Calculated properties

B2NP (space group Cm) by LDA => Hill-averaged shear modulus GH 105.4 GPa, isotropic Young's modulus in the Voigt–Reuss–Hill (VRH) scheme 268.1 GPa, isotropic Poisson ratio (VRH) 0.272, longitudinal sound velocity vl (polycrystalline) 10.78 km s⁻¹, polycrystalline transverse sound velocity 6.032 km s⁻¹, Debye temperature ΘD from the average sound velocity 942.4 K
KO3Br (space group R3m), at 1.5 GPa by GGA-PBEsol => calculated Eg 3.25 eV
YAlN2 (space group P4/nmm) by GGA-PBEsol => calculated Eg (direct) 0.270 eV
CsAu (cesium auride) (space group Pm-3m) by LDA => Hill-averaged shear modulus GH 9.20 GPa, isotropic Young's modulus in the Voigt–Reuss–Hill (VRH) scheme 24.11 GPa, C11 27.25 GPa, C12 18.21 GPa, C44 14.75 GPa
B1 strontium sulfide by GGA-PBE => V/N 27.9 A^3/atom [measured: volume = 27.27 Å³/atom (diffraction)]
CaCrO4 (calcium chromate) (space group I41/amd) by r2SCANh => calculated Eg 3.23 eV
cubic BaF2 (space group Fm-3m), at 5 GPa by LAK (remark: doubtful) => mh* (harmonic average over directions) 3.364 m_e
LaSe (lanthanum monoselenide) (space group Fm-3m), fixed LaS cell by r²SCAN => C44 14.19 GPa, directionally averaged bare plasma frequency 5.981 eV, ρ × λ (directional average) 11.28 10⁻¹⁶ Ω m², isotropic Poisson ratio (VRH) 0.343
rhombohedral silver antimony telluride by GGA-PBEsol => a-axis lattice constant 4.282 Å, c-axis length 20.37 Å, mass density 7.466 g/cm3, mean nearest-neighbor separation 2.966 Å [measured: a = 4.295, c = 21.073 Å (neutron powder diffraction); AgSbTe2 (Fm-3m): density = 7.12 g/cm³ (X-ray density)]
wurtzite AlN (space group P63mc), +2.4% uniaxial strain along [1-100], other dimensions held by PBEsol0 => calculated Eg 5.92 eV [measured: unstrained AlN (2H, P63mc): band gap = 6.2 eV (direct)]
HfTaC2 (space group P4/mmm) by PW91 (remark: doubtful: it includes the strain energy of another functional's geometry) => alloy formation enthalpy from the Fm-3m parent compounds TaC and HfC -20.84 meV atom⁻¹
α-aluminum fluoride, fixed GaF3 cell by GGA-PBEsol (remark: doubtful) => mh* (harmonic average over directions) 3.055 m_e
Ag2AuGe (space group F-43m) by PBEsol+D3(BJ) => DOS within ~0.2 eV of EF 0.190 states/eV per atom, mean carrier speed at the Fermi energy 10.62 10⁵ m/s
normal spinel magnesium aluminate, at 3 GPa by GGA-PBEsol => calculated Eg 5.36 eV
delta-HAlO2 (space group Pmn21) by HSE06@PBE => calculated Eg 7.98 eV
SrGaSnH (space group P3m1), +1.6% biaxial strain parallel to (0001), zero out-of-plane strain by HSE06@PBE => calculated Eg (direct) 0.982 eV
TiAgCuRu (space group P4mm) by MACE-MPA-0 (machine-learned potential) => C44 53.72 GPa, isotropic Poisson ratio (VRH) 0.362, longitudinal sound velocity vl (polycrystalline) 4.051 km s⁻¹, polycrystalline transverse sound velocity 1.882 km s⁻¹, Debye temperature ΘD from the average sound velocity 255.1 K
BN (space group F-43m), -0.5% biaxial strain in the (111) plane by PBEsol on HSE06 bands + SOC => electron mobility averaged over all directions at 300 K 1231 cm²/Vs, 300 K electron mobility averaged within the strain plane 1242 cm²/Vs, electron mobility perpendicular to the strained plane at 300 K 1208 cm²/Vs, orientation-averaged mobility of holes at 300 K 382.6 cm²/Vs, average hole mobility in the strained plane at 300 K 441.7 cm²/Vs, component of the hole mobility tensor normal to the strained plane at 300 K 264.6 cm²/Vs [measured: BN (cubic, F-43m): hole mobility = 500 cm²/(V s) (5e+18 carriers per cm³, Hall mobility, p-type); unstrained BN (cubic, F-43m): electron mobility = 200 cm²/(V s) (300 K)]
MgSb2 (space group I4/mcm) by GGA-PBEsol => c-axis resistivity scaling figure of merit (ρ0λ) 9.324 10⁻¹⁶ Ω m²
TaW2 (space group I4/mmm) by GGA-PBEsol => V/N 16.3 A^3/atom
KTaO3 (space group Pm-3m) by GGA-PBEsol => minimum optical phonon frequency ω_min at the Γ point (imaginary modes negative) 76.69 1/cm
tetragonal platinum(II) sulfide, (001) plane strained biaxially by -3% by r²SCAN => V/N 18.0 A^3/atom [measured: unstrained PtS (P42/mmc): volume = 18.36 Å³/atom (diffraction)]
niccolite (nickel arsenide), (0001) plane strained biaxially by +1% by LDA (remark: doubtful) => mean carrier speed at the Fermi energy 5.355 10⁵ m/s
rocksalt scandium arsenide by GGA-PBE => DOS within ~0.2 eV of EF 0.135 states/eV per atom, Hill-averaged shear modulus GH 53.82 GPa, isotropic Young's modulus in the Voigt–Reuss–Hill (VRH) scheme 133.6 GPa, C11 192.3 GPa, C12 32.69 GPa, C44 41.13 GPa